Q: What does WC give for orthorhombic lithium cuprate (space group Immm, orthorhombic)?
A: The computed band gap is 0.00 eV.

Task: estimate the HSEsol result for the (0001) surface of rhombohedral Mg₂Pt₃O₈ (space group R-3m, rhombohedral) (film thickness 14.5 Å).
Answer: computed band gap 2.99 eV

Q: What does PBE+D3(BJ) give for a sheet of rhombohedral Sb₂Se₂Te (space group R3m, rhombohedral) (1 layer thick)?
A: The computed band gap is 0.75 eV.

Q: What does PBEsol give for the (110) surface of Pt2Mo-type MoNi₂ (film thickness 10.5 Å)?
A: The computed band gap is 0.00 eV.

Task: estimate the GW (G0W0 from PBE) result for zinc-blende beryllium telluride.
Answer: computed band gap 2.70 eV
Measurements on it find a band gap of 2.8 eV (indirect).

Q: What does LDA give for the (001) surface of high-temperature clinoenstatite (magnesium metasilicate) (film thickness 7.4 Å)?
A: The computed band gap is 3.13 eV.
When bulk MgSiO3 (enstatite, Pbca) is measured, the band gap is 8.8 eV (300 K, normal-incidence specular reflectance).

Task: estimate the PBE+D3(BJ) result for orthorhombic K₄Ag₂AsP (space group Amm2, orthorhombic).
Answer: computed band gap 1.18 eV

Q: What does PBEsol give for the (100) surface of tetragonal zirconium silicon sulfide (space group P4/nmm, tetragonal) (film thickness 16.0 Å)?
A: The computed band gap is 0.00 eV.
When bulk ZrSiS (tetragonal layered, P4/nmm) is measured, the band gap is 0 eV (metallic, no gap).

Task: estimate the PBE0@PBE result for trigonal Ga₂AlPAs₂ (space group P3m1, trigonal).
Answer: computed band gap 2.23 eV

Task: estimate the LAK result for monoclinic HfZrTi₂Ge₄Si₄ (space group C2, monoclinic).
Answer: computed band gap 0.00 eV

Task: estimate the PBE0@PBE result for the (100) surface of orthorhombic ordered Sn₀.₅Ge₀.₅O₂ (space group Cmmm, orthorhombic) (film thickness 12.9 Å).
Answer: computed band gap 3.07 eV

Task: estimate the r2SCAN result for a sheet of Sn3Te2Se4.
Answer: computed band gap 0.22 eV

Q: What does HSE06@PBE give for the (100) surface of β-NaFeO2-type zinc germanium nitride (film thickness 8.2 Å)?
A: The computed band gap is 2.37 eV.
As measured, bulk ZnGeN2 (orthorhombic, Pna21) has a band gap of 3.3 eV.

Q: What does LDA give for the (110) surface of Ag (space group Fm-3m) (11.7 Å film)?
A: The computed band gap is 0.00 eV.
Measurements on bulk Ag (Fm-3m) find a band gap of 0 eV (a metal, no gap).

Q: What does PBE give for ferroelectric lithium tantalate (space group R3c, rhombohedral)?
A: The computed band gap is 3.85 eV.
Measurements on it find a band gap of 4.7 eV.

Q: What does PBEsol give for the (11-20) surface of hexagonal CaCdGeP₂ (space group P6₃mc, hexagonal) (film thickness 7.9 Å) (remark: doubtful: the gap is so narrow that the bands may be crossed or inverted)?
A: The computed band gap is 0.04 eV.

Q: What does HSE06@PBE give for the (11-20) surface of trigonal PbSbAsO₆ (space group P312, trigonal) (film thickness 7.8 Å)?
A: The computed band gap is 3.97 eV.

Q: What does HSE06@PBE give for antifluorite lithia?
A: The computed band gap is 6.68 eV.
In experiments on it, the band gap is 8.0 eV.

Q: What does PBEsol give for a sheet of Al5GaSe3S3?
A: The computed band gap is 1.74 eV.

Q: What does PBE give for the (001) surface of orthorhombic MoCr₂Si₆ (space group C222, orthorhombic) (film thickness 6.4 Å) (remark: doubtful)?
A: The computed band gap is 0.00 eV.

Q: What does r2SCAN give for the (100) surface of orthorhombic Mo₂CSi (space group Pmn2₁, orthorhombic) (film thickness 8.9 Å)?
A: The computed band gap is 0.00 eV.

Task: estimate the PBE+D3(BJ) result for a sheet of monoclinic ZrTiSe₃Te (space group Pm, monoclinic) (1 layer thick).
Answer: computed band gap 0.00 eV

Q: What does PBEsol give for the (11-20) surface of Y2Ni2BiSb (space group R3m) (6.7 Å film)?
A: The computed band gap is 0.00 eV.

Task: estimate the HSE06 result for 6H-CdI2 (space group P3m1).
Answer: computed band gap 3.18 eV
Experiment gives CdI2 (phase not stated) a band gap of 3.1 eV (bulk).

Q: What does HSE06@PBE give for the (11-20) surface of rhombohedral NaSbSSe (space group R3m, rhombohedral) (film thickness 4.1 Å)?
A: The computed band gap is 2.54 eV.

Task: estimate the r2SCAN result for monoclinic FePTe₃ (space group C2/m, monoclinic).
Answer: computed band gap 0.00 eV

Task: estimate the r2SCAN result for tetragonal AuTlSe₂ (space group I-4m2, tetragonal).
Answer: computed band gap 0.00 eV

Task: estimate the HSE06 result for monoclinic Nb₂W₂S₅Te₃ (space group Cm, monoclinic).
Answer: computed band gap 0.00 eV

Q: What does HSE06 give for orthorhombic Al₄NAs₂Sb (space group Pmm2, orthorhombic)?
A: The computed band gap is 0.38 eV.

Task: estimate the HSE06@PBE result for the (11-20) surface of BaSrF4 (space group R-3m) (4.3 Å film).
Answer: computed band gap 7.72 eV

Q: What does HSE06 give for the (001) surface of α-cristobalite-like carbon dioxide (film thickness 7.0 Å)?
A: The computed band gap is 7.51 eV.

Q: What does optB88-vdW give for orthorhombic barium monosilicide (space group Cmcm, orthorhombic)?
A: The computed band gap is 0.00 eV.